## Ca1 Fe1 Mn1 Si2 [I-4m2]
DFT (r2SCAN) results
theoretical bandgap energy: 0.0 eV

## Cu1 Nb5 [P4/mmm], (110) surface plane, d_slab = 4.7 Å
DFT (PBEsol) results
theoretical bandgap energy: 0.0 eV

## Ag1 Cu6 [R-3], (11-20) surface plane, d_slab = 10.2 Å
TM results
theoretical bandgap energy: 0.0 eV

## ordered Sc2LiAl0.5Ga1.5 [Amm2]
r2SCAN+rVV10 results
theoretical bandgap energy: 0.0 eV

## Ga1 Sr3 Zn3 [P-1], (010) surface plane, d_slab = 11.1 Å
MS0 results
theoretical bandgap energy: 0.0 eV

## FeRh2Sn [I4/mmm], (100) surface, 4.1 Å film
hybrid DFT (HSE06) results
theoretical bandgap energy: 0.0 eV

## Fe4 Si2 Y1 [P4_2/mnm], (100) surface plane, d_slab = 3.5 Å
DFT (r2SCAN) results
theoretical bandgap energy: 0.0 eV

## Fe2 S4 V1 [Cm]
BLYP results
theoretical bandgap energy: 0.0 eV

## La2 Ni2 O5 [P4_2/m], (101) surface plane, d_slab = 8.3 Å
hybrid DFT (HSE06) results
theoretical bandgap energy: 2.6 eV

## Ba4 In1 O1 [I4_1/a], (001) surface plane, d_slab = 18.0 Å
hybrid DFT (HSE06) results
theoretical bandgap energy: 0.0 eV

## Mn1 Nb8 [I4/mmm]
r2SCAN-L results
theoretical bandgap energy: 0.0 eV

## SrPtIn, (001) film, about 14 Å thick (on the ordered crystal's own axes), with Ni for the outermost Pt
HISS results
theoretical bandgap energy: 0.0 eV

## ordered Mg0.25Cd0.75S0.75Se0.25 [Cm], (010) surface plane, d_slab = 8.3 Å
hybrid DFT (HSE06) results
theoretical bandgap energy: 2.9 eV

## Cu2 In3 Ni2 [Fmm2]
hybrid DFT (HSE06) results
theoretical bandgap energy: 0.0 eV

## Ti1 Zn3 [P6_3/mmc]
DFT (LDA) results
theoretical bandgap energy: 0.0 eV

## Pt1 Te1 Y2 [R-3m], (11-20) surface plane, d_slab = 4.1 Å
hybrid DFT (HSE06) results
theoretical bandgap energy: 0.2 eV

## Cu1 Ir1 Sr1 Zn1 [R3m], (11-20) surface plane, d_slab = 10.7 Å
DFT (LDA) results
theoretical bandgap energy: 0.0 eV

## As2 La1 Pd2 Sr1 [P-3m1], (11-20) surface plane, d_slab = 8.6 Å
hybrid DFT (HSE06) results
theoretical bandgap energy: 0.0 eV

## Si [C2/m], (100) surface plane, 12.0 Å slab, dangling bonds saturated with H
DFT (PBEsol) results
theoretical bandgap energy: 0.9 eV
experiment: bulk Si (phase not stated): band gap 1.12 eV (near room temperature)

## Sn1 Ta5, slab cut parallel to the (010) plane, approximately 14 Å thick, {110} in cubic notation
hybrid DFT (HSE06) results
theoretical bandgap energy: 0.0 eV

## Al3GaSi2O10 [Cm]
DFT (PBEsol) results
theoretical bandgap energy: 4.7 eV

## CsCl-type LaAg [Pm-3m], (110) surface, 8.0 Å film
r2SCAN+SOC results
theoretical bandgap energy: 0.0 eV
experiment: bulk LaAg (Pm-3m): band gap 0 eV (a metal, no gap)

## Ag1 W5 [Cmmm]
hybrid DFT (HSE06) results
theoretical bandgap energy: 0.0 eV

## Ag1 Ba1 P1 [P6_3/mmc]
DFT (LDA) results
remark: doubtful: the gap is so narrow that the bands may be crossed or inverted
theoretical bandgap energy: 0.1 eV

## In2BiO5 [C2/c], (100) surface, 10.3 Å film
HSEsol+SOC results
remark: doubtful: the cells may differ in a second way, such as a distortion that only some of them made, so their differences needn't come from the stated change
theoretical bandgap energy: 0.0 eV

## Ni2 V1 Zn1 [P4/mmm], (110) surface plane, d_slab = 3.6 Å
hybrid DFT (HSE06) results
theoretical bandgap energy: 0.0 eV

## Fe5 Ni2 Pd1 Pt2 [Pmmm], (110) surface plane, d_slab = 6.4 Å
DFT (r2SCAN) results
theoretical bandgap energy: 0.0 eV

## Au3 Co1 Cu4 Ru1 [Imm2]
DFT (PBEsol) results
theoretical bandgap energy: 0.0 eV

## ordered Ta0.2Nb0.8Ru [P4/m], (101) surface plane, d_slab = 11.2 Å
HISS results
theoretical bandgap energy: 0.0 eV

## B2 Ca1 Pt6 [P6/mmm], (10-11) surface plane, d_slab = 14.4 Å
hybrid DFT (HSE06) results
theoretical bandgap energy: 0.0 eV

## Pd1 Ta8 [I4/mmm], (100) surface plane, d_slab = 19.3 Å
hybrid DFT (HSE06) results
theoretical bandgap energy: 0.0 eV

## Pb4SnS4Se [Imm2], (010) surface, 8.9 Å film
hybrid DFT (HSE06) results
theoretical bandgap energy: 1.2 eV